First-principles data

Calculations on Rb₂H₂Te [C2/c] ((100)-plane biaxial strain: -0.8%) with r²SCAN yield a length of lattice vector a of 10.71 angstrom, a cell length b of 5.962 angstrom, a lattice parameter c of 10.38 angstrom, a mass density of 3.185 g/cm³, a ⟨dNN⟩ of 2.438 angstrom and a minimum first-shell coordination distance d_min of Rb of 3.501 angstrom.

With r²SCAN+SOC, we obtain for Zn5Ag [P4/mmm] a N(E) within ~0.2 eV of EF of 0.292 states/eV per atom.

With r²SCAN, we obtain for MgAg₂SnTe₄ [I-4] an enthalpy of formation of -0.4 eV per atom.

Calculations on BaHfPb₂O₆ [P4mm] with HSE yield a calculated direct band gap of 2.673 eV.

With PET-OMat-S (machine-learned potential), we obtain for cadmium sulfide (CdS) [C2] an atomic volume of 23 Å³ per atom. As measured, CdS (F-43m) has a volume of 24.81 Å³/atom (diffraction).

Calculations on CaCu₃B [P-6m2] with GGA-PBEsol yield an elastic tensor component C33 of 102.9 GPa, an elastic tensor component C44 of 26.16 GPa, a free-carrier plasma energy averaged over all directions of 5.911 eV, a ħω_p,ab of 4.494 eV, a c-axis unscreened plasma energy of 8.027 eV and an orientationally averaged ρλ figure of merit of 10.10 10⁻¹⁶ Ω m².

With r²SCAN+D3(BJ)-ATM, we obtain for Zr₂TiS₃H₃I₃ [Cm] a wavenumber of the lowest-lying optical phonon at the Brillouin zone centre (negative if imaginary) of 100.9 1/cm, an orientationally averaged electronic relative permittivity εr,∞ of 8.645 and a long-wavelength index of refraction (isotropic average) of 2.940.

Calculations on TaNi₆Sn [P4/mmm] ((110)-plane biaxial strain: +2%) with r²SCAN yield a length of lattice vector a of 3.678 angstrom, a lattice parameter c of 7.460 angstrom, a mass density of 10.73 g/cm³, a ⟨dNN⟩ of 2.557 angstrom, a minimum first-shell coordination distance d_min of Sn of 2.557 angstrom and a longest Sn–X distance (X = first-shell neighbor) of 2.674 angstrom.

With r²SCAN, we obtain for NaRuPb₂O₆ [R3] an enthalpy of formation of -1.2 eV per atom.

With SOGGA11, we obtain for SrBe₂P₂ [I4/mmm] an electron effective mass m* of 0.29 m_e.

Calculations on LaTa₂Ge₂ [I4/mmm] with mBEEF yield a N(E) within ~0.2 eV of EF of 0.309 states/eV per atom.

With HSE06+D3(BJ), we obtain for Ge₃S₂Se₄ [P-3m1] (remark: doubtful: it includes the strain energy of another functional's geometry) an enthalpy of formation of -0.2 eV per atom.